When Fe (space group Im-3m, no. 229) (b.c.c. input cell) is calculated with PBE, the magnetic moment per atom is 2.01 μB/atom. In the lab, Fe (Im-3m) shows a saturation moment per atom of 2.216 μB (α, bcc).

When CsMnCl3 (space group R-3m, no. 166) is calculated with PBEsol (remark: not the ground state), the magnetic moment per atom is 1.00 μB/atom.

We ran LDA on Fe3Sn (space group Pm-3m, no. 221) and found that its magnetic moment per atom is 1.71 μB/atom. When Fe3Sn (P63/mmc) is measured, the saturation moment per atom is 1.7 μB (single crystal, 2 K, SQUID magnetometry).

We ran PBEsol on HfTi2TaO8 (space group Imm2, no. 44) and found that its magnetic moment per atom is 0.08 μB/atom.

We ran PBE on W4CoNi (space group R-3m, no. 166) (external pressure of 9 GPa) and found that its magnetic moment per atom is 0.15 μB/atom.

We ran optB88-vdW on V3PdZn8 (space group P4/mmm) (remark: not the ground state; doubtful) and found that its magnetic moment per atom is 0.04 μB/atom.

We ran PBE+U on MnFeF5 (space group C2/c, no. 15) and found that its magnetic moment per atom is 0.00 μB/atom.

When EuIn2Al2 (space group Imm2) is calculated with PBEsol, the magnetic moment per atom is 1.40 μB/atom.

We ran PBEsol on MnFeCoPd (space group Amm2, no. 38) and found that its magnetic moment per atom is 2.18 μB/atom.

We ran rVV10 on Mn2PBr (space group P3m1, no. 156) and found that its magnetic moment per atom is 0.05 μB/atom.

When CoC (space group Pnma) (on the lattice of CoB) is calculated with r2SCAN, the magnetic moment per atom is 0.07 μB/atom.

We ran LDA on LaNdH6 (space group R-3m, no. 166) and found that its magnetic moment per atom is 0.39 μB/atom.

When Al2MnNi (space group P4/mmm, no. 123) is calculated with PBE, the magnetic moment per atom is 0.54 μB/atom. Experimentally, Ni0.5Mn0.5Al (alloy, Pm-3m) has a saturation moment per atom of 0.385 μB (4 K, vibrating sample magnetometry).

We ran rSCAN on CoV2RuO6 (space group R3) (+2% biaxial strain in the (0001) plane, other dimensions held) (remark: doubtful) and found that its magnetic moment per atom is 0.50 μB/atom.

When MnFePt6 (space group P4/mmm, no. 123) (+1.5% (100) biaxial strain) is calculated with r2SCAN, the magnetic moment per atom is 1.17 μB/atom.

We ran r2SCAN on LiMg2Mn3O8 (space group R3m, no. 160) and found that its magnetic moment per atom is 0.57 μB/atom.

We ran PBEsol on body-centered cubic Ni and found that its magnetic moment per atom is 0.56 μB/atom. Measurements on Ni (bcc, Im-3m) find a saturation moment per atom of 0.52 μB (film under 3.5 nm thick on GaAs(001)).

We ran PBE on IrCo2Ni (space group P4/mmm, no. 123) (external pressure of 12 GPa) (remark: doubtful) and found that its magnetic moment per atom is 0.92 μB/atom.

We ran LDA on HfNbV2O8 (space group P2/m, no. 10) (+4.5% (001) biaxial strain) and found that its magnetic moment per atom is 0.25 μB/atom.

We ran PBE+U on ordered K1.5Li0.5MnF4 (space group P-3m1, no. 164) and found that its magnetic moment per atom is 0.71 μB/atom.

When a 2D form of SnV2S6 is calculated with PBEsol, the magnetic moment per atom is 0.17 μB/atom.

When LiReSbBi (space group I4/mmm, no. 139) is calculated with PBE, the magnetic moment per atom is 0.04 μB/atom.

We ran r2SCAN on Fe3AsO7 (space group R3m, no. 160) and found that its magnetic moment per atom is 0.00 μB/atom.

We ran HSE06 on Mn2AsBr (space group P3m1, no. 156) and found that its magnetic moment per atom is 0.00 μB/atom.

We ran LDA (VWN) on Sr2FePtO6 (space group P4/mmm, no. 123) and found that its magnetic moment per atom is 0.43 μB/atom.

When MnFePd3Ni3 (space group Pmmm) (at 4.5 GPa) is calculated with r2SCAN, the magnetic moment per atom is 1.28 μB/atom.

When RhPd2Ni (space group Pmm2, no. 25) is calculated with LDA, the magnetic moment per atom is 0.22 μB/atom.

We ran r2SCAN on ScMn2F8 (space group I-42m, no. 121) and found that its magnetic moment per atom is 0.82 μB/atom.

When Hg2Cr3O8 (space group P4bm, no. 100) is calculated with PBE+U, the magnetic moment per atom is 0.15 μB/atom.

We ran r2SCAN+rVV10 on MoSn2S6 (space group C2/m, no. 12) (+2% strain along the [100] axis, no transverse cell relaxation) and found that its magnetic moment per atom is 0.17 μB/atom.

We ran r2SCAN on Li4RuCo3O8 (space group R-3m, no. 166) and found that its magnetic moment per atom is 0.06 μB/atom.

We ran r2SCAN on Ni5AgF12 (space group Cmmm, no. 65) and found that its magnetic moment per atom is 0.12 μB/atom.